DFT results

compound	symmetry	case	method	result	lab value
CsSnI3	Pm-3m	on the lattice of CsSnBr3	PBEsol+D3(BJ)	VRH shear modulus G 13.62 GPa; Young's modulus (Voigt–Reuss–Hill average) 36.95 GPa; C11 96.24 GPa; C12 16.24 GPa; C44 5.27 GPa; ν_VRH 0.356	-
cubic CaTiO3	Pm-3m	in the SrTiO3 lattice	rigid-ion Morse (force field)	VRH shear modulus G 87.40 GPa; Young's modulus (Voigt–Reuss–Hill average) 215.3 GPa; C11 215.8 GPa; C12 92.68 GPa; C44 110.6 GPa	unstrained CaTiO3 (perovskite, Pnma): shear modulus 104 GPa
cubic Li6CdCl8	Fm-3m	-	SevenNet-0 (machine-learned potential)	VRH shear modulus G 16.74 GPa; Young's modulus (Voigt–Reuss–Hill average) 42.40 GPa; C11 47.30 GPa; C12 21.77 GPa; C44 20.07 GPa; ν_VRH 0.267	-
cubic BaSnO3	-	-	DFT-PBE	VRH shear modulus G 88.84 GPa; Young's modulus (Voigt–Reuss–Hill average) 218.0 GPa; C11 247.9 GPa; C12 75.74 GPa; C44 90.72 GPa; ν_VRH 0.227	shear modulus 99.9 GPa (ceramic, 298 K, 95% dense), Young's modulus 244 GPa (ceramic, 298 K, 95% dense), Poisson's ratio 0.221 (polycrystal, 95% dense, ultrasonic pulse-echo)
HfNbN2	P4/mmm	-	MACE-MPA-0 (machine-learned potential)	VRH shear modulus G 93.86 GPa; Young's modulus (Voigt–Reuss–Hill average) 254.5 GPa; C11 416.9 GPa; C12 292.3 GPa; C13 169.5 GPa; C33 546.1 GPa	-
monoclinic ordered Sc0.625Al0.375N	Pm	-	PET-OMat-S (machine-learned potential)	VRH shear modulus G 142.0 GPa; Young's modulus (Voigt–Reuss–Hill average) 346.9 GPa	-
orthorhombic TlInAsCl	Fmmm	-	PET-OMat-S (machine-learned potential)	VRH shear modulus G 8.17 GPa; Young's modulus (Voigt–Reuss–Hill average) 21.67 GPa	-
coloradoite (HgTe)	-	-	WC	VRH shear modulus G 13.74 GPa; Young's modulus (Voigt–Reuss–Hill average) 37.17 GPa; C11 52.16 GPa; C12 36.85 GPa; C44 20.33 GPa; ν_VRH 0.352	shear modulus 14.7 GPa, Young's modulus 39.4 GPa (290 K, Hill average from single-crystal stiffnesses), C11 54.8 GPa (zincblende, 290 K), C12 41.5 GPa, C44 21.2 GPa (cubic), Poisson's ratio 0.35 (290 K, Hill average from single-crystal stiffnesses)
trigonal TaSi2CGe2	P3m1	-	PET-OMat-S (machine-learned potential)	VRH shear modulus G 23.82 GPa; Young's modulus (Voigt–Reuss–Hill average) 66.30 GPa; C11 116.1 GPa; C12 98.14 GPa; C13 70.33 GPa; C33 227.8 GPa	-
tetragonal Zr2HfCN2	I4/mmm	-	MACE-MPA-0 (machine-learned potential)	VRH shear modulus G 167.2 GPa; Young's modulus (Voigt–Reuss–Hill average) 414.6 GPa; C11 492.8 GPa; C12 190.3 GPa; C13 127.1 GPa; C33 516.8 GPa	-
cubic ordered CsCl0.5Br0.5	Fm-3m	-	SevenNet-l3i5 (machine-learned potential)	VRH shear modulus G 5.83 GPa; Young's modulus (Voigt–Reuss–Hill average) 15.34 GPa; C11 28.99 GPa; C12 6.25 GPa; C44 3.60 GPa; ν_VRH 0.315	-
Co3Ti2Si4	P-3m1	-	MACE-MPA-0 (machine-learned potential)	VRH shear modulus G 52.86 GPa; Young's modulus (Voigt–Reuss–Hill average) 142.4 GPa; C11 221.8 GPa; C12 125.3 GPa; C13 119.3 GPa; C33 222.9 GPa	-